Simulation summary

Within r2SCAN+rVV10, Bi4Th3O11I2 in Cm is found to have a theoretical least direct gap of 2.23 eV. BN in #160 was studied in DFT-HSE06, where its theoretical least direct gap equals 9.14 eV. Measurements on BN (hexagonal (h-BN), P63/mmc) find a smallest direct gap of 6.45 eV (film, doped, 300 K, photocurrent excitation spectroscopy). Within r2SCAN+rVV10, CdZnCl4 in P2/m is found to have a theoretical least direct gap of 4.11 eV. NaKS in #62 was studied in DFT-HSE06, where its theoretical least direct gap equals 3.61 eV. Within r2SCANh, Ca2Mg2TiSiO8 in Pmn21 is found to have a theoretical least direct gap of 6.18 eV, a density of 3.14 g/cm³ and an energy above competing phases of 44 meV/atom. RaBe2N2 in I4/mcm was studied in DFT-HSE06, where its theoretical least direct gap equals 1.83 eV, its density equals 6.41 g/cm³ and its energy above competing phases equals -78 meV/atom. ZnNaBO₃ in #15 was studied in DFT-HSE06, where its theoretical least direct gap equals 4.83 eV and its density equals 4.01 g/cm³. Within DFT-PBE, Sn₂Rb₂O₃ in #166 is found to have a theoretical least direct gap of 1.24 eV. Rb₄TeBr₂ in #139 was studied in DFT-HSE06, where its theoretical least direct gap equals 2.82 eV. CaLiBO₃ in #188 was studied in DFT-r2SCAN, where its theoretical least direct gap equals 4.92 eV. Within r2SCANh, perovskite CsCaH3 in Pm-3m is found to have a theoretical least direct gap of 4.32 eV, a density of 3.00 g/cm³ and an energy above competing phases of 5 meV/atom. Within r2SCAN+rVV10, RuNaO₃ in #62 is found to have a theoretical least direct gap of 0.38 eV.